Computed values

According to GGA-PBEsol, ordered Cs<sub>2</sub>As<sub>0.5</sub>P<sub>2.5</sub> [Cm] has a calculated band gap of 0.6 eV.

At the GGA-PBEsol level, a (1 0 0)-oriented surface of Co<sub>5</sub>NiAl<sub>6</sub> [P2/m] (18.0 Å thick film) shows a surface energy of 2.2 J/m2.

At the PBEsol+D3 level, a sheet of SiAs2 shows an ionization potential of 5.4 eV.

At the TASK level, a sheet of SnPO3F [P21/c] (2 layers) shows an electron affinity of 1.4 eV.

According to GGA-PBEsol, calcium at the zirconium position (CaZr) (8-fold site) in Mn5Si3-type Zr<sub>5</sub>Si<sub>3</sub> [P6<sub>3</sub>/mcm] (10% Ca doping) has a density of states within about 0.4 eV of the Fermi level of 0.595 states/eV per atom.

According to GGA-PBEsol, FeCo<sub>2</sub>Ni<sub>2</sub> [P-1] has a density of states within about 0.4 eV of the Fermi level of 1.151 states/eV per atom, a spin polarisation near the Fermi level of -53.90 % and a largest spin moment on one atom of 2.473 μB.

According to GGA-PBEsol, a neutral Ti-on-Mg antisite in MgTiFe4 [F-43m] (24-atom cell, from the pure elements) (remark: doubtful) has a formation energy of -1.1 eV.

According to HSE, scandium at the titanium position (ScTi) (6-fold site) in Ti<sub>2</sub>Ni [Fd-3m] (1 out of 16) has a density of states within about 0.4 eV of the Fermi level of 0.539 states/eV per atom.

According to GGA-PBEsol, phosphorus at the titanium position (PTi) in n = 2 Ruddlesden–Popper Sr<sub>3</sub>Ti<sub>2</sub>O<sub>7</sub> (1 out of 8) (remark: doubtful: the cell isn't fully relaxed) has a calculated widest gap near the Fermi level of 2.074 eV and a calculated gap between filled and empty levels of 0.000 eV. Experimentally, undoped Sr3Ti2O7 (I4/mmm) has a band gap of 3.44 eV (powder, 295 K, diffuse reflectance).

According to PET-MAD-S 1.6+D3(BJ) (machine-learned potential), Be<sub>2</sub>Zn<sub>2</sub>TeSe<sub>3</sub> [Pm] has a bulk modulus of 65 GPa.

According to MACE-MPA-0 (machine-learned potential), a neutral manganese vacancy defect (VMn) in MnCoP<sub>6</sub> [C2/m] (supercell size: 32 atoms, reference: pure elements) has a formation energy of 3.3 eV.

At the OFR2 level, neutral nitrogen at an interstitial site (N<sub>i</sub>) in TaW<sub>2</sub> [I4/mmm] (27 atoms/cell) shows a density of states within about 0.4 eV of the Fermi level of 0.369 states/eV per atom.